DFT results

formula, space group, experiment, theory, volume [Å³/atom]
Li2W5S12, "P2, #3", -, r2SCAN+rVV10, 21.9
lithium disilicate, "P2/c, #13", "Li2Si2O5 (Ccc2): volume = 11.23 Å³/atom (293 K, diffraction)", DFT-r2SCAN, 11.6
Tl7HgRu8O28, "R-3m, #166", -, DFT-r2SCAN, 12.1
trititanium aluminide, "P6_3/mmc, #194", "volume = 16.72 Å³/atom (300 K, diffraction)", DFT-r2SCAN, 16.6